At the r2SCANh level, Mg4Se3S [P-43m] shows a mean atomic volume of 25 Å³/atom.

According to r2SCAN meta-GGA, NiRu6Al [P4/mmm] (on the lattice of NiCu6Al) has a bulk modulus K of 509 GPa.

According to GGA-PBEsol, BaLaPSe [R3m] has a bulk modulus K of 55 GPa.

According to v2-sregTM, AlVSe4 [P2/m] has a density of electronic states g(E) within roughly 0.2 eV on either side of the Fermi level of 0.430 states/eV per atom, a spin polarization ratio near the Fermi energy of 40.75 % and a maximum spin magnetic moment on a single atom of 0.701 μ_B.

At the GGA-PBEsol level, Ti3Au5 [P4/mmm] (remark: doubtful: the run may have ended in a false, metastable or unconverged electronic or spin state) shows a density of electronic states g(E) within roughly 0.2 eV on either side of the Fermi level of 0.926 states/eV per atom and a maximum spin magnetic moment on a single atom of 0.000 μ_B.

At the rVV10 level, cubic Laves phase NpRu2 (remark: doubtful) shows a density of electronic states g(E) within roughly 0.2 eV on either side of the Fermi level of 2.114 states/eV per atom, a spin polarization ratio near the Fermi energy of 45.71 % and a maximum spin magnetic moment on a single atom of 3.274 μ_B.

At the rVV10 level, C22F14 [P21/c] (-3% biaxial strain in the (010) plane) shows a mean atomic volume of 11 Å³/atom. As measured, unstrained C22F14 (P21/c) has a volume of 11.07 Å³/atom (173 K, diffraction).

According to MACE-MPA-0 (machine-learned potential), Cu5Si [P-62m] has a Voigt–Reuss–Hill shear modulus of 46.29 GPa, a Young's modulus E in the Hill approximation of 125.5 GPa, an elastic modulus C11 of 202.7 GPa, an elastic modulus C12 of 127.7 GPa, an elastic modulus C13 of 99.07 GPa and an elastic modulus C33 of 246.8 GPa.

According to GGA-PBEsol, BaNbP2 [R-3m] has a lowest zone-center optical phonon frequency (negative if imaginary) of 93.99 cm-1.

According to DFT-LDA, D022 VAl3 [I4/mmm] has a density of electronic states g(E) within roughly 0.2 eV on either side of the Fermi level of 0.248 states/eV per atom and an avg. Fermi velocity vF of 2.099 10⁵ m/s.

At the GGA-PBEsol level, LiAg2SbSe4 [P-42m] shows a heat of formation of -0.2 eV per atom.

At the HSE06 hybrid DFT level, Li3MgIr4Zn4 [Cm] shows a computed energy gap of 0.0 eV.